Task: estimate the DFT (PBE) result for Co<sub>4</sub>GeSi<sub>3</sub> [R3] (under 4.5 GPa pressure).
Answer: lowest optical phonon frequency at Γ (imaginary shown as negative) 181.0 cm^-1

Task: estimate the AM05 result for half-Heusler MgCuSb (+0.75% biaxial strain parallel to (001)).
Answer: lowest optical phonon frequency at Γ (imaginary shown as negative) 165.9 cm^-1

Task: estimate the PET-MAD-S 1.6+D3(BJ) (machine-learned potential) result for In<sub>3</sub>GaSe<sub>2</sub>S<sub>2</sub> [P3m1] (under 6 GPa pressure).
Answer: lowest optical phonon frequency at Γ (imaginary shown as negative) 30.96 cm^-1

Task: estimate the DFT (PBE) result for lithium indium disulfide (LiInS<sub>2</sub>) [Pna2<sub>1</sub>].
Answer: lowest optical phonon frequency at Γ (imaginary shown as negative) 55.58 cm^-1

Task: estimate the SevenNet-0 (machine-learned potential) result for SnSiO<sub>4</sub> [R-3m].
Answer: lowest optical phonon frequency at Γ (imaginary shown as negative) -111.7 cm^-1

Task: estimate the PBE+D3(BJ) result for In<sub>2</sub>SbBi [P4mm].
Answer: lowest optical phonon frequency at Γ (imaginary shown as negative) 45.52 cm^-1

Task: estimate the PET-OMat-S+D3(BJ) (machine-learned potential) result for an atomically thin sheet of ScSbSe<sub>2</sub>Te.
Answer: lowest optical phonon frequency at Γ (imaginary shown as negative) 51.34 cm^-1

Task: estimate the DFT (PBEsol) result for lanthanum carbide (LaC<sub>2</sub>) [I4/mmm] (same cell size and shape as YC<sub>2</sub>).
Answer: lowest optical phonon frequency at Γ (imaginary shown as negative) 372.5 cm^-1

Task: estimate the DFT (PBEsol) result for ZrSi [Cmmm].
Answer: lowest optical phonon frequency at Γ (imaginary shown as negative) 111.8 cm^-1

In the lab, unstrained ZnS (F-43m) shows an electronic permittivity of 5.13 and a refractive index of 2.26 (infrared ATR crystal). In the lab, unstrained ZnS (wurtzite, P63mc) shows a size of the birefringence of 0.02.
Task: estimate the DFT (PBE) result for 4H-ZnS [P63mc] (-0.8% biaxial strain in the (0001) plane).
Answer: lowest optical phonon frequency at Γ (imaginary shown as negative) 55.62 cm^-1, average high-frequency dielectric constant 5.956, directionally averaged long-wavelength refractive index 2.441 and optical birefringence (extraordinary minus ordinary) 0.025

Task: estimate the PET-MAD-S 1.6 (machine-learned potential) result for zinc-blende indium monoantimonide (under uniaxial strain of +1% in the [111] direction).
Answer: lowest optical phonon frequency at Γ (imaginary shown as negative) 172.6 cm^-1

Task: estimate the PET-OMAD-S (machine-learned potential) result for GaAlSb<sub>2</sub> [C2/m].
Answer: lowest optical phonon frequency at Γ (imaginary shown as negative) -32.90 cm^-1